According to r2SCAN, VNiSi (space group No. 216) has an electronic DOS in a window of about ±0.2 eV centered on the Fermi energy of 1.145 states/eV per atom, a mean Fermi speed of 1.453 10⁵ m/s, a spin polarization near EF of 96.08 % and a maximum site-projected spin moment of 0.936 Bohr magnetons. At the LDA level, Pb5S4Se (space group No. 139) (at a pressure of 3 GPa) shows a volumetric change of -4.341 %. According to CHGNet 0.3.0 (machine-learned potential), InGa3N4 (space group Cm) (+0.5% biaxial strain in the (100) plane) has an E_strain of 0.452 meV per atom and a direction-averaged in-plane stress σip (positive for tension) of 1.188 GPa. In the lab, RbAgO (I4/mmm) shows a volume of 23.74 Å³/atom (diffraction). At the r2SCAN level, RbAgO (space group I4/mmm) shows a volume of 24.4 Å³ per atom. At the rev-vdW-DF2 level, CrSbI (space group P-6m2) shows a volume of 28.7 Å³ per atom. At the WC level, BiCl3 (space group P63/m) shows an electron effective mass of 0.72 m_e. At the RPBE level, PdCo3 (space group No. 65) shows a magnetic moment of 1.43 μB per atom. According to PBEsol, PtCoSi2 (space group No. 26) ([100] axis strained uniaxially by -2.4%) has a calculated E_gap of 0.00 eV.